Relaxed structures from a DFT study of Nb on Li's site in LiTaO3 (R3c)

They can include metastable forms and reference structures, such as a clean host or a free molecule. Learned potentials proposed many of the starting structures, and made any amorphous part.

A periodic cell (Li15NbO48Ta16, charge +4), relaxed in r2SCAN with forces of up to 0.14 eV/Å left:
80
Lattice="5.1374 -8.8982 0 -5.1374 -8.8982 0 -5.1374 -2.9661 -9.201" pbc="T T T"
Li -7.639 -16.275 -9.167
Li -2.633 -16.276 -9.171
Li -5.128 -11.935 -9.174
Nb 0.003 -11.868 -9.111
Ta -7.553 -10.317 -8.478
Ta -2.697 -10.28 -8.475
Ta -5.158 -6.1 -8.481
Ta -5.138 -14.828 -8.444
O -4.23 -19.578 -7.633
O -1.479 -11.673 -7.627
O -4.562 -4.341 -7.635
O -4.116 -16.152 -7.513
O -6.793 -15.046 -7.513
O -1.647 -15.038 -7.508
O -4.494 -13.279 -7.52
O -6.7 -11.704 -7.507
O -4.232 -10.561 -7.481
O -7.027 -8.847 -7.482
O -1.914 -8.844 -7.517
O -4.14 -7.286 -7.485
Li -5.13 -17.783 -6.929
Li -2.576 -13.35 -6.928
Li -7.702 -13.349 -6.933
Li -5.133 -8.896 -6.713
Ta -2.588 -16.315 -6.151
Ta -5.124 -11.884 -6.15
Ta -2.559 -7.396 -6.15
Ta 0 -11.866 -6.054
O -3.597 -17.651 -5.222
O -3.23 -14.787 -5.19
O -6.126 -13.199 -5.188
O -0.983 -13.221 -5.211
O -3.466 -12.086 -5.214
O -5.756 -10.338 -5.214
O -0.679 -10.335 -5.211
O -3.574 -8.715 -5.211
O -6.076 -7.632 -5.206
O -0.917 -7.605 -5.187
O -3.208 -5.855 -5.22
O -3.47 -3.14 -5.211
Li -5.138 -14.827 -4.625
Li -2.626 -10.367 -4.618
Li -7.66 -10.337 -4.621
Li -5.117 -5.987 -4.615
Ta -2.588 -13.411 -3.893
Ta -5.138 -8.897 -3.877
Ta -0.04 -8.853 -3.896
Ta -2.507 -4.433 -3.892
O -1.646 -18.014 -2.911
O -1.567 -14.673 -2.879
O -4.22 -13.55 -2.9
O 0.94 -13.518 -2.909
O -1.897 -11.848 -2.913
O -4.118 -10.212 -2.911
O 0.967 -10.225 -2.909
O -1.644 -9.101 -2.879
O -4.501 -7.359 -2.912
O 0.65 -7.365 -2.902
O -1.564 -5.775 -2.901
O -1.914 -2.916 -2.885
Li -2.551 -16.329 -2.331
Li -5.128 -11.841 -2.338
Li -2.587 -7.415 -2.342
Li 0.003 -11.862 -2.231
Ta 0.087 -14.721 -1.659
Ta -2.512 -10.514 -1.666
Ta 2.432 -10.364 -1.662
Ta 0.003 -5.935 -1.637
O -0.907 -16.254 -0.598
O -0.623 -13.304 -0.609
O -3.596 -11.69 -0.606
O 1.564 -11.682 -0.607
O -0.938 -10.599 -0.604
O -3.345 -8.877 -0.604
O 1.959 -8.829 -0.612
O -0.99 -7.281 -0.623
O -3.485 -6.165 -0.605
O 1.663 -6.118 -0.62
O -0.67 -4.398 -0.625
O -0.879 -1.565 -0.598

A periodic cell (Li15NbO48Ta16, charge +2), relaxed in r2SCAN with forces of up to 0.18 eV/Å left:
80
Lattice="5.1374 -8.8982 0 -5.1374 -8.8982 0 -5.1374 -2.9661 -9.201" pbc="T T T"
Li -7.667 -16.293 -9.168
Li -2.61 -16.35 -9.158
Nb -4.981 -20.587 -8.967
Ta -5.135 -14.821 -8.473
Ta -7.703 -10.433 -8.531
Ta -2.687 -10.325 -8.471
Ta -5.171 -6.026 -8.534
O -4.509 -4.29 -7.645
O -4.134 -16.142 -7.528
O -6.782 -15.038 -7.521
O -1.634 -15.012 -7.524
O -4.5 -13.274 -7.545
O -6.745 -11.751 -7.521
O -1.548 -11.671 -7.548
O -4.261 -10.562 -7.498
O -7.081 -8.827 -7.54
O -1.937 -8.842 -7.523
O -4.144 -7.224 -7.508
O -4.244 -19.428 -7.388
Li -2.582 -13.358 -6.911
Li -2.578 -4.469 -6.889
Li -5.187 -8.884 -6.826
Li -0.02 -8.826 -6.847
Ta -2.557 -16.379 -6.223
Ta -5.164 -11.877 -6.183
Ta -2.562 -7.409 -6.17
Ta -0.037 -11.831 -6.042
O -3.596 -17.641 -5.22
O -3.214 -14.802 -5.235
O -6.145 -13.212 -5.209
O -0.995 -13.238 -5.225
O -3.507 -12.097 -5.237
O -5.792 -10.348 -5.228
O -3.578 -8.729 -5.236
O -6.06 -7.647 -5.235
O -0.921 -7.621 -5.209
O -3.216 -5.867 -5.225
O -3.502 -3.16 -5.19
O -0.715 -10.341 -5.136
Li -5.14 -5.981 -4.66
Li -2.558 -19.255 -4.59
Li -5.118 -14.853 -4.635
Li -2.632 -10.381 -4.588
Ta -2.618 -13.43 -3.931
Ta -5.135 -8.909 -3.891
Ta 0 -8.878 -3.868
Ta -2.517 -4.452 -3.894
O -1.888 -11.863 -2.979
O -4.108 -10.244 -2.968
O -1.637 -18.009 -2.926
O -1.588 -14.699 -2.896
O -4.228 -13.552 -2.925
O 0.925 -13.522 -2.918
O 1.026 -10.197 -2.897
O -1.627 -9.11 -2.91
O -4.506 -7.369 -2.928
O 0.649 -7.348 -2.906
O -1.583 -5.784 -2.896
O -1.912 -2.927 -2.905
Li -5.122 -11.851 -2.337
Li 0.028 -11.822 -2.274
Li -2.59 -7.471 -2.321
Li 2.566 -7.444 -2.323
Ta 0.041 -14.726 -1.68
Ta -2.508 -10.524 -1.685
Ta 2.559 -10.378 -1.595
Ta -0.01 -5.955 -1.604
O -3.181 -8.894 -0.761
O -0.895 -10.624 -0.658
O -0.927 -16.212 -0.568
O -0.638 -13.308 -0.62
O -3.564 -11.723 -0.632
O 1.601 -11.697 -0.608
O 1.955 -8.828 -0.62
O -0.955 -7.235 -0.589
O -3.519 -6.182 -0.639
O 1.666 -6.12 -0.615
O -0.667 -4.368 -0.646
O -0.838 -1.571 -0.634
Li -0.016 -8.948 -0.011

A periodic cell (Li15NbO48Ta16, charge +2, atomic moments summing to 1.6 μB), relaxed in r2SCAN with forces of up to 0.21 eV/Å left:
80
Lattice="5.1374 -8.8982 0 -5.1374 -8.8982 0 -5.1374 -2.9661 -9.201" pbc="T T T"
Li -7.683 -16.29 -9.164
Li -2.612 -16.308 -9.179
Li -5.135 -11.909 -9.19
Nb -5.04 -2.972 -9.025
Ta -5.141 -14.83 -8.473
Ta -7.622 -10.344 -8.484
Ta -2.662 -10.32 -8.491
Ta -5.161 -6.023 -8.516
O -1.534 -11.711 -7.599
O -4.492 -4.374 -7.556
O -4.201 -19.454 -7.504
O -4.118 -16.146 -7.53
O -6.788 -15.041 -7.523
O -1.64 -15.017 -7.518
O -4.504 -13.285 -7.532
O -6.72 -11.712 -7.512
O -4.231 -10.575 -7.501
O -1.925 -8.851 -7.523
O -7.026 -8.824 -7.522
O -4.133 -7.267 -7.52
Li -5.138 -17.755 -6.897
Li -2.584 -13.346 -6.913
Li -2.553 -4.467 -6.872
Li -5.136 -8.887 -6.796
Ta -2.568 -16.322 -6.187
Ta -5.145 -11.88 -6.17
Ta -2.575 -7.41 -6.181
Ta -0.002 -11.843 -6.085
O -3.585 -17.636 -5.236
O -3.219 -14.78 -5.222
O -6.146 -13.2 -5.212
O -0.991 -13.2 -5.218
O -3.49 -12.08 -5.226
O -5.777 -10.337 -5.227
O -0.691 -10.329 -5.204
O -3.581 -8.725 -5.225
O -6.066 -7.624 -5.219
O -0.922 -7.615 -5.22
O -3.214 -5.866 -5.235
O -3.493 -3.146 -5.187
Li -2.548 -19.251 -4.585
Li -5.139 -14.838 -4.636
Li -2.616 -10.37 -4.605
Li -5.127 -5.959 -4.629
Ta -2.597 -13.395 -3.907
Ta -5.143 -8.901 -3.881
Ta -0.019 -8.869 -3.898
Ta -2.545 -4.456 -3.883
O -1.656 -18.014 -2.934
O -1.584 -14.673 -2.902
O -4.223 -13.539 -2.915
O 0.924 -13.55 -2.915
O -1.899 -11.833 -2.949
O -4.12 -10.222 -2.934
O 0.99 -10.218 -2.935
O -1.639 -9.099 -2.914
O -4.506 -7.368 -2.919
O 0.655 -7.357 -2.926
O -1.572 -5.787 -2.902
O -1.928 -2.931 -2.916
Li -2.562 -16.333 -2.322
Li 0.018 -11.861 -2.273
Li -5.152 -11.842 -2.326
Li -2.595 -7.441 -2.312
Ta -2.518 -10.479 -1.659
Ta 0.02 -14.775 -1.624
Ta 2.497 -10.377 -1.624
Ta -0.002 -5.942 -1.625
O -3.188 -8.848 -0.681
O -0.929 -1.702 -0.66
O -0.957 -16.193 -0.608
O -0.649 -13.302 -0.618
O -3.579 -11.706 -0.628
O 1.551 -11.704 -0.631
O -0.918 -10.598 -0.63
O 1.93 -8.834 -0.631
O -0.961 -7.257 -0.597
O -3.499 -6.168 -0.62
O 1.664 -6.126 -0.628
O -0.659 -4.424 -0.618

A periodic cell (Li15NbO48Ta16), relaxed in r2SCAN with forces of up to 0.21 eV/Å left:
80
Lattice="5.1374 -8.8982 0 -5.1374 -8.8982 0 -5.1374 -2.9661 -9.201" pbc="T T T"
Li -5.165 -11.887 -9.191
Li -7.687 -7.431 -9.174
Li -2.586 -7.413 -9.16
Nb -4.959 -3.044 -8.82
Ta -5.131 -5.855 -8.558
Ta -5.142 -14.829 -8.49
Ta -7.747 -10.462 -8.506
Ta -2.634 -10.357 -8.489
O -1.588 -11.774 -7.572
O -4.124 -16.13 -7.541
O -6.77 -15.04 -7.519
O -1.629 -14.999 -7.55
O -4.505 -13.286 -7.543
O -6.733 -11.749 -7.518
O -4.232 -10.582 -7.511
O -1.92 -8.88 -7.516
O -7.077 -8.847 -7.511
O -4.094 -7.249 -7.535
O -4.251 -19.333 -7.373
O -4.396 -4.441 -7.339
Li -2.587 -13.377 -6.857
Li -5.163 -8.863 -6.924
Li -0.026 -8.8 -6.838
Li -2.499 -4.486 -6.772
Ta -2.522 -16.351 -6.256
Ta -5.155 -11.878 -6.176
Ta -2.635 -7.414 -6.217
Ta 0.032 -11.817 -6.09
O -3.584 -17.596 -5.227
O -3.207 -14.78 -5.249
O -6.15 -13.206 -5.214
O -1.006 -13.181 -5.191
O -3.514 -12.082 -5.223
O -5.799 -10.343 -5.236
O -0.72 -10.318 -5.17
O -3.582 -8.749 -5.226
O -6.043 -7.616 -5.234
O -0.933 -7.61 -5.238
O -3.205 -5.882 -5.206
O -3.469 -3.127 -5.137
Li -2.57 -19.229 -4.584
Li -2.6 -10.39 -4.591
Li -5.135 -5.933 -4.607
Li 0.01 -5.948 -4.596
Ta -2.593 -13.43 -3.926
Ta -5.147 -8.905 -3.898
Ta -0.03 -8.85 -3.931
Ta -2.561 -4.461 -3.861
O -1.67 -18.003 -2.962
O -1.91 -11.844 -2.964
O -4.14 -10.247 -2.956
O 0.997 -10.216 -2.958
O -1.586 -14.704 -2.896
O -4.222 -13.567 -2.928
O 0.915 -13.576 -2.903
O -1.649 -9.109 -2.927
O -4.504 -7.384 -2.924
O 0.636 -7.363 -2.92
O -1.573 -5.788 -2.891
O -1.918 -2.942 -2.905
Li 0.009 -11.872 -2.312
Li -2.578 -7.451 -2.285
Li 2.526 -7.432 -2.318
Li -0.023 -2.975 -2.292
Ta -2.529 -10.483 -1.689
Ta 0.002 -14.828 -1.592
Ta 2.492 -10.369 -1.64
Ta -0.024 -5.941 -1.569
O -3.212 -8.865 -0.762
O -3.548 -11.766 -0.663
O -0.917 -1.669 -0.738
O -0.909 -16.249 -0.559
O -0.66 -13.325 -0.617
O 1.554 -11.707 -0.647
O -0.926 -10.6 -0.647
O 1.911 -8.839 -0.644
O -0.977 -7.261 -0.59
O -3.5 -6.171 -0.628
O 1.689 -6.163 -0.632
O -0.633 -4.423 -0.611

A periodic cell (Li15NbO48Ta16, atomic moments summing to 1.6 μB), relaxed in r2SCAN with forces of up to 0.37 eV/Å left:
80
Lattice="5.1374 -8.8982 0 -5.1374 -8.8982 0 -5.1374 -2.9661 -9.201" pbc="T T T"
Li -5.147 -11.866 -9.182
Li -7.697 -7.423 -9.177
Li -2.582 -7.42 -9.18
Nb 0.015 -11.885 -8.813
Ta -5.141 -14.835 -8.494
Ta -7.712 -10.389 -8.506
Ta -2.589 -10.385 -8.5
Ta -5.14 -5.934 -8.504
O -4.122 -16.139 -7.534
O -6.777 -15.064 -7.535
O -1.633 -15.004 -7.522
O -4.515 -13.298 -7.541
O -6.74 -11.71 -7.52
O -4.253 -10.592 -7.537
O -1.903 -8.887 -7.522
O -7.054 -8.825 -7.536
O -4.115 -7.285 -7.531
O -4.219 -19.349 -7.421
O -1.69 -11.769 -7.426
O -4.357 -4.484 -7.418
Li -5.146 -8.898 -6.915
Li -2.627 -13.397 -6.823
Li -0.015 -8.821 -6.833
Li -2.491 -4.485 -6.818
Ta -2.549 -16.341 -6.21
Ta -5.138 -11.849 -6.202
Ta -2.601 -7.434 -6.208
Ta -0.001 -11.873 -6.15
O -3.573 -17.619 -5.222
O -3.222 -14.787 -5.241
O -6.143 -13.2 -5.242
O -1 -13.229 -5.183
O -3.512 -12.085 -5.219
O -5.792 -10.333 -5.232
O -0.677 -10.334 -5.171
O -3.573 -8.756 -5.227
O -6.053 -7.62 -5.225
O -0.922 -7.623 -5.236
O -3.194 -5.901 -5.222
O -3.464 -3.151 -5.175
Li -2.571 -19.257 -4.595
Li -2.586 -10.4 -4.601
Li -5.117 -5.948 -4.605
Li -0.001 -5.94 -4.598
Ta -2.575 -13.397 -3.915
Ta -5.141 -8.904 -3.89
Ta -0.036 -8.884 -3.917
Ta -2.547 -4.44 -3.91
O -1.656 -18.009 -2.944
O -1.587 -14.692 -2.903
O -4.216 -13.561 -2.92
O 0.921 -13.563 -2.94
O -1.922 -11.831 -2.942
O -4.136 -10.233 -2.937
O 1 -10.223 -2.938
O -1.654 -9.093 -2.91
O -4.49 -7.372 -2.938
O 0.643 -7.377 -2.92
O -1.564 -5.772 -2.919
O -1.904 -2.933 -2.909
Li 0 -11.868 -2.323
Li -2.572 -7.419 -2.288
Li 2.549 -7.426 -2.298
Li -0.001 -2.973 -2.288
Ta 0.021 -14.795 -1.628
Ta -2.542 -10.444 -1.643
Ta 2.508 -10.392 -1.637
Ta -0.005 -5.94 -1.595
O -0.983 -16.171 -0.652
O -3.21 -8.869 -0.667
O -0.926 -1.683 -0.669
O -0.653 -13.303 -0.639
O -3.574 -11.718 -0.64
O 1.563 -11.72 -0.64
O -0.918 -10.592 -0.637
O 1.925 -8.853 -0.639
O -1.001 -7.255 -0.612
O -3.49 -6.141 -0.638
O 1.644 -6.146 -0.614
O -0.637 -4.418 -0.608

A periodic cell (Li15NbO48Ta16, charge -2), relaxed in r2SCAN with forces of up to 0.34 eV/Å left:
80
Lattice="5.1374 -8.8982 0 -5.1374 -8.8982 0 -5.1374 -2.9661 -9.201" pbc="T T T"
Li -5.187 -11.805 -9.151
Li -2.593 -7.471 -9.169
Li -7.656 -7.41 -9.167
Nb -0.035 -11.869 -8.769
Ta -5.141 -14.828 -8.506
Ta -7.857 -10.46 -8.525
Ta -2.445 -10.479 -8.521
Ta -5.14 -5.79 -8.517
O -4.13 -16.12 -7.526
O -6.771 -15.073 -7.532
O -1.628 -15.001 -7.519
O -4.538 -13.306 -7.522
O -6.765 -11.697 -7.526
O -4.241 -10.62 -7.514
O -1.916 -8.907 -7.519
O -7.106 -8.84 -7.508
O -4.118 -7.24 -7.503
O -4.314 -19.283 -7.35
O -4.279 -4.42 -7.363
O -1.732 -11.908 -7.34
Li -5.139 -8.896 -7.089
Li -2.67 -13.46 -6.782
Li -7.595 -13.367 -6.779
Li -0.054 -8.775 -6.782
Ta -2.527 -16.369 -6.236
Ta -5.127 -11.795 -6.231
Ta -2.637 -7.435 -6.238
Ta -0.019 -11.863 -6.126
O -6.157 -13.187 -5.252
O -3.576 -17.602 -5.199
O -3.223 -14.782 -5.243
O -3.539 -12.078 -5.194
O -5.824 -10.323 -5.208
O -3.578 -8.766 -5.213
O -6.049 -7.601 -5.206
O -0.929 -7.627 -5.241
O -3.189 -5.91 -5.206
O -3.477 -3.137 -5.155
O -0.991 -13.231 -5.144
O -0.705 -10.33 -5.147
Li -2.587 -10.408 -4.586
Li 2.53 -10.374 -4.563
Li -5.107 -5.918 -4.597
Li -0.016 -5.936 -4.556
Ta -2.596 -13.408 -3.914
Ta -5.142 -8.898 -3.905
Ta -0.043 -8.86 -3.91
Ta -2.52 -4.426 -3.913
O 0.922 -13.548 -2.954
O 0.994 -10.217 -2.951
O -1.661 -17.962 -2.923
O -1.575 -14.679 -2.916
O -4.222 -13.564 -2.909
O -1.932 -11.828 -2.947
O -4.164 -10.244 -2.938
O -1.662 -9.099 -2.909
O -4.463 -7.374 -2.939
O 0.626 -7.359 -2.922
O -1.558 -5.754 -2.916
O -1.927 -2.902 -2.925
Li 0.008 -11.863 -2.359
Li -2.516 -7.402 -2.272
Li 2.529 -7.348 -2.256
Li -0.041 -3.003 -2.261
Ta 0.053 -14.795 -1.642
Ta -2.569 -10.453 -1.641
Ta 2.508 -10.324 -1.625
Ta -0.004 -5.939 -1.52
O -0.993 -16.134 -0.725
O -3.242 -8.879 -0.719
O 1.811 -8.82 -0.653
O -0.942 -1.705 -0.723
O -0.642 -13.302 -0.644
O -3.563 -11.759 -0.64
O 1.568 -11.684 -0.63
O -0.943 -10.58 -0.627
O -1.037 -7.252 -0.614
O 1.651 -6.15 -0.613
O -3.453 -6.091 -0.644
O -0.633 -4.404 -0.591

A periodic cell (Li15NbO48Ta16, charge -1, atomic moments summing to 0.8 μB), relaxed in r2SCAN with forces of up to 0.35 eV/Å left:
80
Lattice="5.1374 -8.8982 0 -5.1374 -8.8982 0 -5.1374 -2.9661 -9.201" pbc="T T T"
Li -5.172 -11.861 -9.185
Li -7.667 -7.426 -9.165
Li -2.59 -7.444 -9.162
Nb 0.105 -11.924 -8.788
Ta -5.142 -14.828 -8.496
Ta -7.786 -10.464 -8.508
Ta -2.578 -10.399 -8.491
Ta -5.112 -5.813 -8.543
O -4.119 -16.123 -7.537
O -6.761 -15.058 -7.516
O -1.611 -14.995 -7.534
O -4.508 -13.291 -7.541
O -1.661 -11.792 -7.453
O -6.735 -11.728 -7.513
O -4.239 -10.587 -7.527
O -1.911 -8.892 -7.517
O -7.089 -8.842 -7.506
O -4.093 -7.25 -7.513
O -4.285 -19.307 -7.377
O -4.29 -4.464 -7.329
Li -5.161 -8.874 -6.969
Li -2.606 -13.402 -6.82
Li -0.025 -8.79 -6.817
Li -2.457 -4.487 -6.773
Ta -2.519 -16.348 -6.247
Ta -5.139 -11.849 -6.197
Ta -2.637 -7.428 -6.218
Ta 0.025 -11.86 -6.125
O -3.214 -14.778 -5.251
O -3.572 -17.592 -5.214
O -6.14 -13.198 -5.228
O -0.998 -13.217 -5.18
O -3.513 -12.078 -5.218
O -5.797 -10.334 -5.231
O -0.686 -10.335 -5.162
O -3.571 -8.766 -5.214
O -6.037 -7.614 -5.221
O -0.925 -7.619 -5.238
O -3.189 -5.9 -5.193
O -3.456 -3.132 -5.141
Li -2.579 -19.232 -4.594
Li -2.572 -10.405 -4.581
Li -5.121 -5.934 -4.601
Li 0.011 -5.946 -4.58
Ta -2.583 -13.417 -3.917
Ta -5.145 -8.902 -3.895
Ta -0.038 -8.862 -3.928
Ta -2.547 -4.448 -3.884
O -1.668 -17.993 -2.956
O -1.919 -11.841 -2.958
O 0.999 -10.222 -2.951
O -1.58 -14.701 -2.901
O -4.218 -13.575 -2.928
O 0.919 -13.568 -2.923
O -4.157 -10.251 -2.935
O -1.655 -9.122 -2.93
O -4.484 -7.385 -2.925
O 0.63 -7.375 -2.907
O -1.566 -5.775 -2.902
O -1.906 -2.932 -2.906
Li -0.008 -11.864 -2.331
Li -2.549 -7.442 -2.271
Li 2.529 -7.415 -2.297
Li -0.017 -3.004 -2.28
Ta -2.566 -10.467 -1.654
Ta 0.02 -14.815 -1.607
Ta 2.498 -10.377 -1.643
Ta -0.019 -5.937 -1.549
O -3.548 -11.807 -0.667
O -3.169 -8.865 -0.735
O -0.934 -1.667 -0.721
O -0.963 -16.201 -0.625
O -0.655 -13.319 -0.625
O 1.559 -11.713 -0.646
O -0.933 -10.601 -0.636
O 1.905 -8.846 -0.637
O -0.999 -7.251 -0.593
O 1.662 -6.158 -0.608
O -3.487 -6.139 -0.633
O -0.634 -4.407 -0.611

A periodic cell (Li15NbO48Ta16, charge +1, atomic moments summing to 0.8 μB), relaxed in r2SCAN with forces of up to 0.45 eV/Å left:
80
Lattice="5.1374 -8.8982 0 -5.1374 -8.8982 0 -5.1374 -2.9661 -9.201" pbc="T T T"
Li -7.689 -16.299 -9.176
Li -2.591 -16.338 -9.173
Nb 0.136 -11.829 -8.867
Ta -5.14 -14.825 -8.485
Ta -7.683 -10.396 -8.511
Ta -2.673 -10.325 -8.502
Ta -5.153 -6.013 -8.533
O -1.609 -11.726 -7.57
O -4.121 -16.132 -7.534
O -6.784 -15.047 -7.529
O -1.632 -15.009 -7.528
O -4.507 -13.281 -7.542
O -6.739 -11.732 -7.519
O -4.252 -10.571 -7.516
O -1.924 -8.861 -7.524
O -7.043 -8.814 -7.533
O -4.129 -7.276 -7.531
O -4.449 -4.446 -7.503
O -4.19 -19.329 -7.389
Li -2.594 -13.364 -6.882
Li -5.153 -17.698 -6.849
Li -5.162 -8.891 -6.838
Li -2.536 -4.482 -6.842
Ta -2.547 -16.35 -6.214
Ta -5.159 -11.877 -6.177
Ta -2.581 -7.419 -6.184
Ta 0.007 -11.82 -6.135
O -3.58 -17.618 -5.219
O -3.213 -14.784 -5.241
O -6.149 -13.205 -5.219
O -1.009 -13.195 -5.213
O -3.511 -12.079 -5.23
O -5.79 -10.335 -5.235
O -0.707 -10.316 -5.176
O -3.577 -8.739 -5.23
O -6.052 -7.621 -5.226
O -0.923 -7.612 -5.227
O -3.21 -5.88 -5.228
O -3.476 -3.156 -5.182
Li -2.56 -19.252 -4.587
Li -5.123 -14.838 -4.63
Li -2.612 -10.388 -4.594
Li -5.132 -5.939 -4.645
Ta -2.573 -13.402 -3.934
Ta -5.139 -8.9 -3.884
Ta -0.02 -8.892 -3.905
Ta -2.562 -4.441 -3.889
O -1.909 -11.835 -2.953
O -4.122 -10.235 -2.952
O -1.651 -18.01 -2.939
O -1.586 -14.693 -2.899
O -4.214 -13.55 -2.93
O 0.92 -13.56 -2.912
O 1.009 -10.21 -2.925
O -1.641 -9.091 -2.91
O -4.498 -7.373 -2.926
O 0.643 -7.362 -2.926
O -1.573 -5.776 -2.911
O -1.913 -2.931 -2.903
Li -5.128 -11.864 -2.335
Li 0.017 -11.855 -2.298
Li -2.587 -7.437 -2.3
Li 2.556 -7.44 -2.332
Ta -2.52 -10.474 -1.673
Ta 0.012 -14.795 -1.624
Ta 2.531 -10.379 -1.613
Ta -0.007 -5.946 -1.63
O -3.2 -8.86 -0.717
O -0.935 -16.208 -0.583
O -0.649 -13.307 -0.623
O -3.57 -11.71 -0.635
O 1.571 -11.704 -0.628
O -0.912 -10.599 -0.644
O 1.928 -8.834 -0.643
O -0.964 -7.238 -0.603
O -3.505 -6.164 -0.631
O 1.669 -6.132 -0.639
O -0.653 -4.402 -0.639
O -0.9 -1.635 -0.638
Li -0.014 -8.926 -0.005

A periodic cell (Li15NbO48Ta16, charge +1, atomic moments summing to 2.4 μB), relaxed in r2SCAN with forces of up to 0.28 eV/Å left:
80
Lattice="5.1374 -8.8982 0 -5.1374 -8.8982 0 -5.1374 -2.9661 -9.201" pbc="T T T"
Li -7.686 -16.308 -9.179
Li -2.581 -16.308 -9.174
Li -5.138 -11.883 -9.182
Nb 0.005 -11.865 -8.977
Ta -5.14 -14.832 -8.49
Ta -7.673 -10.368 -8.5
Ta -2.61 -10.361 -8.498
Ta -5.139 -5.976 -8.501
O -4.247 -19.428 -7.502
O -4.12 -16.14 -7.531
O -6.781 -15.054 -7.532
O -1.631 -15.011 -7.517
O -4.508 -13.289 -7.538
O -1.599 -11.753 -7.501
O -6.732 -11.703 -7.515
O -4.238 -10.586 -7.526
O -1.909 -8.872 -7.523
O -7.054 -8.833 -7.527
O -4.126 -7.272 -7.518
O -4.427 -4.403 -7.505
Li -5.138 -17.747 -6.87
Li -2.603 -13.372 -6.865
Li -5.142 -8.9 -6.855
Li -2.529 -4.472 -6.86
Ta -2.56 -16.327 -6.198
Ta -5.134 -11.859 -6.194
Ta -2.581 -7.423 -6.197
Ta 0 -11.864 -6.093
O -3.578 -17.629 -5.231
O -3.215 -14.777 -5.234
O -6.141 -13.194 -5.231
O -0.981 -13.213 -5.193
O -3.493 -12.079 -5.229
O -5.777 -10.33 -5.233
O -0.675 -10.34 -5.19
O -3.571 -8.739 -5.226
O -6.059 -7.622 -5.225
O -0.918 -7.621 -5.228
O -3.2 -5.879 -5.236
O -3.479 -3.141 -5.193
Li -5.134 -14.832 -4.621
Li -7.689 -10.354 -4.595
Li -2.597 -10.385 -4.595
Li -5.12 -5.956 -4.612
Ta -2.594 -13.386 -3.897
Ta -5.14 -8.9 -3.89
Ta -0.018 -8.864 -3.898
Ta -2.535 -4.454 -3.896
O -1.651 -18.005 -2.936
O -1.578 -14.668 -2.918
O -4.225 -13.545 -2.915
O 0.924 -13.542 -2.943
O -1.915 -11.825 -2.947
O -4.132 -10.223 -2.931
O 0.992 -10.223 -2.94
O -1.641 -9.097 -2.919
O -4.491 -7.365 -2.935
O 0.657 -7.362 -2.919
O -1.567 -5.779 -2.913
O -1.918 -2.925 -2.926
Li -2.557 -16.312 -2.303
Li -5.147 -11.856 -2.309
Li -0.001 -11.863 -2.292
Li -2.576 -7.431 -2.297
Ta 0.037 -14.78 -1.633
Ta -2.538 -10.447 -1.638
Ta 2.501 -10.382 -1.635
Ta 0 -5.936 -1.591
O -1.023 -16.126 -0.671
O -3.175 -8.847 -0.674
O -0.936 -1.72 -0.669
O -0.64 -13.292 -0.638
O -3.573 -11.716 -0.632
O 1.561 -11.708 -0.635
O -0.916 -10.592 -0.634
O 1.921 -8.841 -0.638
O -0.983 -7.256 -0.604
O -3.479 -6.136 -0.634
O 1.639 -6.121 -0.603
O -0.651 -4.418 -0.605

A periodic cell (Li15NbO48Ta16, charge +3, atomic moments summing to 0.8 μB), relaxed in r2SCAN with forces of up to 0.19 eV/Å left:
80
Lattice="5.1374 -8.8982 0 -5.1374 -8.8982 0 -5.1374 -2.9661 -9.201" pbc="T T T"
Li -7.65 -16.286 -9.164
Li -2.617 -16.303 -9.171
Li -5.124 -11.927 -9.196
Nb 0.034 -11.79 -9.082
Ta -5.128 -14.827 -8.456
Ta -7.574 -10.335 -8.487
Ta -2.698 -10.301 -8.468
Ta -5.162 -6.067 -8.509
O -4.197 -19.51 -7.57
O -1.538 -11.678 -7.588
O -4.544 -4.321 -7.65
O -4.11 -16.152 -7.521
O -6.779 -15.041 -7.513
O -1.638 -15.031 -7.513
O -4.491 -13.278 -7.525
O -6.706 -11.711 -7.506
O -4.255 -10.556 -7.486
O -7.016 -8.835 -7.513
O -1.924 -8.844 -7.519
O -4.136 -7.254 -7.495
Li -5.128 -17.768 -6.907
Li -7.709 -13.356 -6.931
Li -2.575 -13.347 -6.926
Li -5.135 -8.88 -6.741
Ta -2.57 -16.321 -6.168
Ta -5.132 -11.879 -6.157
Ta -2.552 -7.406 -6.16
Ta -0.008 -11.86 -6.079
O -3.582 -17.648 -5.232
O -3.21 -14.785 -5.206
O -6.128 -13.207 -5.2
O -0.978 -13.22 -5.218
O -3.474 -12.084 -5.22
O -5.766 -10.344 -5.209
O -0.672 -10.339 -5.2
O -3.57 -8.72 -5.216
O -6.062 -7.637 -5.215
O -0.909 -7.617 -5.203
O -3.21 -5.862 -5.226
O -3.483 -3.154 -5.217
Li -5.122 -14.841 -4.639
Li -2.609 -10.37 -4.594
Li -7.677 -10.349 -4.606
Li -5.118 -5.984 -4.633
Ta -2.583 -13.395 -3.896
Ta -5.13 -8.905 -3.871
Ta -0.012 -8.875 -3.887
Ta -2.512 -4.445 -3.902
O -1.637 -18.008 -2.913
O -1.571 -14.678 -2.884
O -4.217 -13.543 -2.914
O 0.935 -13.519 -2.915
O -1.89 -11.84 -2.938
O -4.103 -10.223 -2.927
O 1.005 -10.21 -2.912
O -1.624 -9.105 -2.895
O -4.5 -7.36 -2.911
O 0.658 -7.355 -2.915
O -1.572 -5.781 -2.901
O -1.916 -2.925 -2.909
Li -2.559 -16.334 -2.333
Li -5.127 -11.837 -2.338
Li 0.021 -11.835 -2.252
Li -2.582 -7.445 -2.323
Ta 0.072 -14.72 -1.663
Ta -2.512 -10.494 -1.643
Ta 2.507 -10.38 -1.623
Ta 0.008 -5.938 -1.641
O -0.936 -16.207 -0.581
O -0.626 -13.303 -0.611
O -3.572 -11.711 -0.615
O 1.579 -11.696 -0.61
O -0.906 -10.608 -0.623
O -3.226 -8.883 -0.638
O 1.961 -8.829 -0.618
O -0.964 -7.267 -0.615
O -3.491 -6.175 -0.615
O 1.658 -6.116 -0.619
O -0.665 -4.397 -0.636
O -0.879 -1.62 -0.633
